r²SCAN run on Ba11Ir4O24 in I41/a finished: incompressibility = 90 GPa
r²SCAN run on YAG (Y3Al5O12) finished: calculated density = 4.55 g/cm³, decomposition energy ΔEd (compound minus competing phases) = -22 meV/atom, cohesive energy = 6.80 eV/atom [experiment: density 4.55 g/cm³ (cubic, synthetic)]
a learned potential, on slabs that it relaxed and DFT didn't run on Mg3Be4P4H2 in R-3m finished: area-weighted surface energy of the Wulff shape (MLIP-relaxed slabs, no DFT relaxation) = 0.68 J/m2, relative area of the predominant {hkl} family on the equilibrium crystal shape (ECS), from MLIP-optimized slabs without DFT reoptimization = 69 %, flatness of the Wulff construction from slabs optimized with a machine-learned interatomic potential and not with DFT = 1.15, Wulff shape elongation (MLIP-relaxed slabs, no DFT relaxation) = 1, Wulff shape sphericity (MLIP-relaxed slabs, no DFT relaxation) = 0.87
HSE run on Al2Se3 in Imm2 finished: theoretical bandgap energy = 2.46 eV [experiment: Al2Se3 (defect wurtzite, P63mc): band gap 3.1 eV (300 K)]
HSE run on BiCrO3 in R3c finished: theoretical bandgap energy = 3.43 eV [experiment: BiCrO3 (monoclinic distorted perovskite, C2/c): band gap 1.4 eV (powder, soft X-ray emission and absorption)]
r²SCAN run on (010)-oriented Ni3Cu6Ag2Au2Al6 surface in Cmmm, spin polarization neglected finished: surface formation energy = 1.00 J/m2
r2SCAN+rVV10 run on Pb6YTe7 in R-3, (3-1-21) surface finished: WF = 3.93 eV
DD-RSH-CAM run on Mg3BeS4 in Pmn21 finished: offset of the lowest direct gap above the band gap calculated with DD-RSH-CAM = 0.00 eV
HSE run on Ca6La5InGa18O6S36 in P1 finished: calculated density = 3.74 g/cm³
r²SCAN run on (310)-oriented MoBe12 surface in I4/mmm finished: surface formation energy = 2.54 J/m2
r²SCAN run on (0001)-oriented Y2Ru3Ir surface in R-3m finished: WF = 2.82 eV
r2SCAN+U run on Mg3CrV4P16O48 in P2 (remark: the magnetic order is undecided) finished: largest site-resolved magnetic moment = 3.14 μ_B, saturation magnetization = 0.11 T, energy by which FM order is favored over the best competing order = -5.9 meV per magnetic atom
r²SCAN run on (11-23)-oriented InTa4Se8 surface in R3m (remark: may be polar) finished: surface formation energy = 0.53 J/m2
r²SCAN run on NaZnAl13Te20 in P1 finished: theoretical Eg (direct) = 1.95 eV
r2SCAN+rVV10 run on Mg3In4 in Cmmm finished: calculated density = 5.53 g/cm³, decomposition energy ΔEd (compound minus competing phases) = 11 meV/atom, cohesive energy = 2.40 eV/atom, DOS at EF = 0.35 per eV per atom
r²SCAN run on Li2Mg3Ni in P-3m1 finished: calculated density = 2.39 g/cm³, decomposition energy ΔEd (compound minus competing phases) = 47 meV/atom, cohesive energy = 2.19 eV/atom, DOS at EF = 0.48 per eV per atom
r2SCAN+rVV10 run on Ba2Gd2O5 in P4mm finished: calculated density = 6.64 g/cm³, decomposition energy ΔEd (compound minus competing phases) = 119 meV/atom, cohesive energy = 6.30 eV/atom
HSE run on Ga7Se10 in C2 finished: theoretical bandgap energy = 1.89 eV
r²SCAN run on T-YTaO4 in I41/a, (001) surface finished: E_vac − E_VBM = 7.55 eV
HSE run on NiCu11Ge4 in P21/m finished: net magnetization = 0.00 Bohr magnetons per atom
r2SCAN+rVV10 run on LiCa6Mg4ScS12 in C2 finished: mean atomic volume = 20.1 Å³ per atom
r2SCAN+rVV10 run on Ni2IrPt2Cu9Ga2 in P2/m finished: mean atomic volume = 12.2 Å³ per atom
r2SCAN+D4 run on Li3Zr2Ir4Te12 in P-3m1 finished: incompressibility = 50 GPa
r²SCAN run on Zr2Pb in P63/mmc finished: mean atomic volume = 22.9 Å³ per atom